{"compound": "monoclinic ordered Sn0.25Si0.75O2", "space_group": "C2", "method": "PBE", "unit-cell parameter a [Å]": 7.332, "b [Å]": 7.302, "c-axis length [Å]": 7.342, "crystallographic density Dx [g/cm³]": 2.796, "mean nearest-neighbour distance [Å]": 1.657, "lattice angle β of the conventional cell [degrees]": 90.44}
{"compound": "monoclinic SnWO5", "space_group": "Pm", "system": "+1% equibiaxial strain in (001)", "method": "PBE0@PBE", "theoretical Eg^dir [eV]": 3.312}
{"compound": "tetragonal SiO2", "space_group": "I4/mmm", "system": "under 6 GPa", "method": "PBE", "remark": "doubtful", "hole conductivity effective mass (directional harmonic mean) [m_e]": 1.883}
{"compound": "orthorhombic CuGaAl", "space_group": "Fmmm", "system": "+3% equibiaxial strain in (001)", "method": "SevenNet-l3i5 (machine-learned potential)", "remark": "doubtful: it relaxed to a cell whose proportions differ from the given one's by over 8%", "volume [Å³ per atom]": 16}
{"compound": "tetragonal ordered Ba0.5Ca0.5HfO3", "space_group": "I-42m", "method": "MACE-MPA-0+D3(BJ) (machine-learned potential)", "formation enthalpy [eV per atom]": -3.6}
{"compound": "orthorhombic ordered CrW0.5Mo0.5N2", "space_group": "Pmm2", "system": "-0.75% equibiaxial strain in (001)", "method": "PBEsol", "volume [Å³ per atom]": 9}
{"compound": "SnC2O6", "space_group": "C222", "method": "HSE06", "theoretical energy band gap [eV]": 4.2}
{"compound": "cubic Li2PdAl", "space_group": "F-43m", "observed": "a = 6.033 Å (diffraction)", "method": "PBE", "unit-cell parameter a [Å]": 6.101, "crystallographic density Dx [g/cm³]": 4.308, "mean nearest-neighbour distance [Å]": 2.642}
{"compound": "trigonal ordered ZnSe0.5Te0.5", "space_group": "P3m1", "observed": "ZnSe0.5Te0.5 (alloy, F-43m): band gap = 2.3 eV", "method": "vdW-DF-C09", "theoretical energy band gap [eV]": 0.7}
{"compound": "ordered As2Se1.5S1.5", "system": "free-standing 2D crystal, +2% uniaxial strain along the shortest lattice vector", "method": "PBE", "theoretical Eg^dir [eV]": 2.154}
{"compound": "monoclinic GeSi2O6", "space_group": "C2", "system": "+1.6% equibiaxial strain in (100)", "method": "PBEsol", "remark": "doubtful", "hole conductivity effective mass (directional harmonic mean) [m_e]": 3.711}
{"compound": "orthorhombic SnPbSeTe", "space_group": "Pmn2_1", "system": "under 1.5 GPa", "method": "rev-vdW-DF2", "hole conductivity effective mass (directional harmonic mean) [m_e]": 0.247}